First-principles data

Q: What does DFT-HSE06 give for Tl2Pt2O7 pyrochlore?
A: The theoretical least direct gap is 1.93 eV.

Q: What does DFT-HSE06 give for KSn3As3 (Pnma)?
A: The theoretical least direct gap is 1.11 eV.

Q: What does DFT-HSE06 give for dysprosium cobaltite (Pnma) (remark: 4f levels left out)?
A: The theoretical least direct gap is 3.18 eV.

Q: What does DFT-HSE06 give for ZnAlON (Pmc21)?
A: The theoretical least direct gap is 3.86 eV, the density is 4.59 g/cm³ and the energy above competing phases is 9 meV/atom.

Q: What does DFT-HSE06 give for Ca2GaGeN (P21/m)?
A: The theoretical least direct gap is 1.28 eV.

Q: What does DFT-HSE06 give for SrPbGeO4 (P2_12_12_1)?
A: The theoretical least direct gap is 4.87 eV, the theoretical band gap with spin-orbit coupling is 4.52 eV, the density is 6.46 g/cm³ and the energy above competing phases is -4 meV/atom.

Q: What does DFT-HSE06 give for Sr2SeS (R-3m)?
A: The theoretical least direct gap is 3.76 eV.

Q: What does DFT-HSE06 give for Y4PtO4(PO4)3 (P1)?
A: The theoretical least direct gap is 2.07 eV.

Q: What does DFT-HSE06 give for InGa2AlO6 (Pna21)?
A: The theoretical least direct gap is 4.20 eV, the theoretical band gap with spin-orbit coupling is 4.20 eV, the density is 5.88 g/cm³ and the energy above competing phases is 46 meV/atom.

Task: estimate the DFT-HSE06 result for SrYSi4N7 (P63mc).
Answer: theoretical least direct gap 4.36 eV, density 4.20 g/cm³ and energy above competing phases -1 meV/atom

Task: estimate the DFT-HSE06 result for scheelite-type YAsO4 (I41/a).
Answer: theoretical least direct gap 6.14 eV

In experiments on BaMgBiF (P4/nmm), the band gap is 0.9 eV (LaOAgS-type (1111) tetragonal, powder, diffuse reflectance).
Task: estimate the DFT-HSE06 result for BaMgBiF (P4/nmm).
Answer: theoretical least direct gap 1.50 eV and theoretical band gap with spin-orbit coupling 0.89 eV